Computed values

compound & symmetry & system & functional & remark & result & measured \\
\hline
nickeline (AsNi) & - & biaxial ε∥ = -1%, (10-10) plane & PBEsol & - & c lattice constant 4.893 Å; volumetric mass density 8.049 g/cm^3; ⟨dNN⟩ 2.414 Å; shortest As nearest-neighbour distance 2.414 Å; maximum distance from As to its first-shell neighbors 2.417 Å; out-of-plane strain ε⊥ for the (10-10) orientation 1.266 % & unstrained AsNi (AsNi type, P63/mmc): a = 3.6, c = 5 Å; unstrained AsNi (nickeline, P63/mmc): density 7.78 g/cm³ (from specific gravity) \\
FeNbO6Sn2 & #123 & - & PBEsol & doubtful & c lattice constant 7.794 Å; shortest Fe nearest-neighbour distance 1.917 Å & - \\
Ge2Si3 & #166 & biaxial ε∥ = +4.5%, (11-20) plane & PBE & - & c lattice constant 50.46 Å; volumetric mass density 3.278 g/cm^3; ⟨dNN⟩ 2.447 Å; shortest Si nearest-neighbour distance 2.425 Å; maximum distance from Si to its first-shell neighbors 2.515 Å; out-of-plane strain ε⊥ for the (11-20) orientation -1.712 % & - \\
chernovite (AsO4Y) & - & uniaxial strain ∥ [100]: -0.8% & PBE & - & c lattice constant 6.375 Å; volumetric mass density 4.678 g/cm^3; ⟨dNN⟩ 1.816 Å; shortest Y nearest-neighbour distance 2.303 Å; maximum distance from Y to its first-shell neighbors 2.435 Å; average Poisson strain 0.139 % & unstrained AsO4Y (ZrSiO4 type, I41/amd): c = 6.23 Å; unstrained AsO4Y (chernovite, I41/amd): density 4.87 g/cm³ \\
Ba2ClP & #166 & uniaxial strain ∥ [11-20]: -1.6% & PBEsol & - & c lattice constant 22.49 Å; volumetric mass density 4.198 g/cm^3; ⟨dNN⟩ 3.176 Å; shortest Ba nearest-neighbour distance 3.123 Å; maximum distance from Ba to its first-shell neighbors 3.354 Å; average Poisson strain 0.522 % & unstrained Ba2ClP (R-3m): a = 4.631, c = 22.71 Å (diffraction); unstrained Ba2ClP (anti-α-NaFeO2 type, R-3m): density 4.01 g/cm³ \\
Ba2PTaO6 & P4/mmm & - & r2SCAN & doubtful & c lattice constant 8.359 Å & - \\
GeO6SnZn2 & #146 & biaxial ε∥ = -0.75%, (10-10) plane & PBEsol & - & c lattice constant 13.47 Å; volumetric mass density 6.729 g/cm^3; ⟨dNN⟩ 1.938 Å; shortest Sn nearest-neighbour distance 2.023 Å; maximum distance from Sn to its first-shell neighbors 2.118 Å; out-of-plane strain ε⊥ for the (10-10) orientation 0.630 % & - \\
chalcopyrite CuInTe2 & - & biaxial ε∥ = +0.75%, (100) plane & PBEsol & - & c lattice constant 12.49 Å; volumetric mass density 6.045 g/cm^3; ⟨dNN⟩ 2.625 Å; shortest In nearest-neighbour distance 2.822 Å; maximum distance from In to its first-shell neighbors 2.822 Å; out-of-plane strain ε⊥ for the (100) orientation -0.931 % & unstrained CuInTe2 (chalcopyrite, I-42d): density 6.1 g/cm³; unstrained CuInTe2 (tetragonal, I-42d): a = 6.179, c = 12.36 Å \\
AlGa & #166 & biaxial ε∥ = -1.5%, (10-10) plane & PBE & doubtful & c lattice constant 13.60 Å & - \\
ilmenite-type O3SnZn & - & biaxial ε∥ = +0.5%, (10-10) plane & PBEsol & - & c lattice constant 14.11 Å; volumetric mass density 6.694 g/cm^3; ⟨dNN⟩ 2.035 Å; shortest O nearest-neighbour distance 2.027 Å; maximum distance from O to its first-shell neighbors 2.306 Å; out-of-plane strain ε⊥ for the (10-10) orientation -0.451 % & unstrained O3SnZn (R-3): a = 5.284, c = 14.091 Å (powder, X-ray diffraction) \\
B2LuOs3 & #191 & biaxial ε∥ = +1.6%, (10-10) plane & r2SCAN & - & c lattice constant 3.059 Å; volumetric mass density 15.93 g/cm^3; ⟨dNN⟩ 2.346 Å; shortest B nearest-neighbour distance 2.202 Å; maximum distance from B to its first-shell neighbors 2.205 Å; out-of-plane strain ε⊥ for the (10-10) orientation -1.440 % & unstrained B2LuOs3 (hexagonal CeCo3B2 type, P6/mmm): a = 5.457, c = 3.052 Å \\
Ge3Si7 & #160 & biaxial ε∥ = +0.8%, (010) plane & PBEsol & - & c lattice constant 48.08 Å; volumetric mass density 3.253 g/cm^3; ⟨dNN⟩ 2.384 Å; shortest Si nearest-neighbour distance 2.364 Å; maximum distance from Si to its first-shell neighbors 2.425 Å; out-of-plane strain ε⊥ for the (010) orientation -0.394 % & - \\